We ran WC on V2Al5 (space group P4/mbm) and found that its density of states within about 0.4 eV of the Fermi level is 0.598 states/eV per atom.
When a (100) slab of ordered GeS₀.₇₅Se₁.₂₅ (space group C2) (d_slab = 10.2 Å) is calculated with GGA-PBE, the electron affinity is 4.34 eV.
When a (0001) slab of ordered Si₀.₅Sn₀.₅ (space group R3̄m) (H-terminated 13.7 Å slab) is calculated with LDA, the ionization energy is 4.67 eV.
When a (100) slab of HfTiGeSi₃ (space group C2) (d_slab = 4.3 Å) is calculated with r²SCAN, the work function is 4.27 eV.
We ran GGA-PBEsol on a neutral missing magnesium atom in Mg₄GeSiO₈ (space group I4̄) (supercell size: 28 atoms) and found that its net spin moment of the cell is 2 μB and its largest spin moment on one atom is 0.280 μB.
When Bi substituting for Te (site 3 of 5) in W2Mo2Se3Te5 (space group Pm) (1 in 10) is calculated with r2SCAN+D3(BJ), the substitution energy is 1.23 eV.
We ran GGA-PBEsol on the (100) surface of Hf2GaSi (space group Pmn21) (7.4 Å film) and found that its work function is 4.12 eV.
We ran HSE03 on a (100) slab of ordered Zr₀.₅Ti₀.₅O₂ (space group I4̄m2) (d_slab = 7.8 Å) and found that its computed smallest direct gap is 4.488 eV. As measured, bulk Zr0.5Ti0.5O2 (alloy, Pbcn) has a band gap of 3.65 eV (diffuse reflectance at room temperature).